We ran rev-vdW-DF2 on an isolated sheet of Janus SnSSe (P3m1, trigonal) (2-layer stack) and found that its mean electron effective mass is 0.34 electron masses.
We ran DFT-PBEsol on chalcopyrite MgSiP2 (I-42d) and found that its lattice constant a is 5.735 Å, its lattice constant c is 10.08 Å, its density is 2.292 g/cm³, its mean distance to the nearest neighbour is 2.322 Å and its shortest distance between two atoms is 2.249 Å. When it is measured, a = 5.721 Å and the density is 2.296 g/cm³ (chalcopyrite, X-ray).
When S_Se in alpha-cadmium indium selenide (1 of 16 replaced) is calculated with DFT-r2SCAN, the lattice constant a is 5.819 Å, the lattice constant c is 6.020 Å, the mean distance from the doped site to its 3 nearest neighbours is 2.519 Å and the change in volume per atom is -0.732 %.
When Sb substituting for C in alpha-cristobalite-like CO2 (P41212) (25% Sb) is calculated with DFT-r2SCAN, the net spin moment of the cell is 1 μB and the largest spin moment on one atom is 0.238 μB.
We ran PBE+D3(BJ) on Sb2Se2Te (R3m, rhombohedral) and found that its volume is 28 Å³ per atom. In the lab, Sb2Se2Te (R3m) shows a volume of 28.79 Å³/atom (diffraction).
When a VSi(010) slab (Amm2, orthorhombic) (10.5 Å thin film) is calculated with DFT-PBEsol (remark: doubtful: it includes the strain energy of another functional's geometry), the surface energy is 2.4 J/m².
When C substituting for N (site 1 of 4) in Ga3AlN4 (Pm) (12.5% C) is calculated with DFT-PBEsol (remark: doubtful: the moment doesn't fit the electron count, so bands are partly filled on this k-mesh), the net spin moment of the cell is 0.544 μB and the largest spin moment on one atom is 0.148 μB.
When a PtPdSi2(100) slab (Pmn21, orthorhombic) (5.3 Å thin film) is calculated with AM05 (remark: doubtful: it includes the strain energy of another functional's geometry), the surface energy is 1.6 J/m².
When In4Ga2P3Sb3 (C2) is calculated with PET-MAD-S 1.6 (machine-learned potential), the volume is 28 Å³ per atom.
We ran DFT (LDA) on In2SbBi (P4mm, tetragonal) and found that its density of states within about 0.2 eV of the Fermi level is 0.280 states/eV per atom and its mean Fermi velocity is 6.486 10⁵ m/s.
We ran PET-MAD-S 1.6 (machine-learned potential) on Cl_Se (site 1 of 4) in MoSeTe (Pm, monoclinic) (1 of 8 replaced) (remark: doubtful: it includes the strain energy of another functional's geometry) and found that its substitution energy is -0.8 eV.
We ran DFT-PBEsol on the (010) surface of VO2 (Pnma) (5.7 Å film) and found that its surface energy is 0.3 J/m².
We ran DFT (LDA) on the (110) facet of white tin (tin) (8.2 Å thin film) (remark: doubtful) and found that its density of states within about 0.2 eV of the Fermi level is 0.671 states/eV per atom.
We ran EAM (force field) on the (110) surface of Au (Fm-3m) (7.2 Å film) and found that its surface energy is 1.0 J/m². In experiments on Au (fcc, Fm-3m), the mean surface energy is 1.4 J/m².
We ran rev-vdW-DF2 on a neutral C vacancy in HfZr2CN2 (P-3m1) (24-atom cell) and found that its density of states within about 0.4 eV of the Fermi level is 0.282 states/eV per atom.
When a neutral In-on-P antisite (next to 1 Ga and 3 In) in CuPt-ordered InGaP2 (R3m) (28-atom cell) is calculated with DFT-PBEsol, the mean outward shift of the defect site's first shell of neighbours is 0.161 Å and the largest shift of a host atom is 0.280 Å.
When Pt2CoNiCu4Al8 (Fmm2) is calculated with DFT-PBE, the volume is 13 Å³ per atom.
We ran rigid-ion Morse (force field) on ZrTiO4 (Pmn21) and found that its volume is 19 Å³ per atom.
When a nickel disilicide(111) slab (Fm-3m, cubic) (9.3 Å thin film) is calculated with DFT-r2SCAN (remark: doubtful: it includes the strain energy of another functional's geometry), the surface energy is 1.1 J/m².
We ran DFT-r2SCAN on HfGe2 (Cmcm) and found that its density of states within about 0.2 eV of the Fermi level is 0.245 states/eV per atom.
We ran DFT-PBE on S_N (site 1 of 2) in Sc5N4P (R-3m, rhombohedral) (1 of 16 replaced) and found that its density of states within about 0.4 eV of the Fermi level is 0.176 states/eV per atom.
We ran DFT (LDA) on Ge4STe3 (Cm, monoclinic) and found that its calculated widest gap near the Fermi level is 0.262 eV and its calculated gap between filled and empty levels is 0.262 eV.
We ran DFT-PBE on a sheet of In6Ga2Se5S3 and found that its hole mass (harmonic mean over directions) is 4.279 m_e and its energy of mixing from In8Se5S3 and Ga8Se5S3 as such sheets is 11.62 meV/atom.
When a SiGe(001) slab (Pmma, orthorhombic) (22.0 Å layer with hydrogen surface passivation) is calculated with PBE+rVV10L, the ionization potential is 4.5 eV.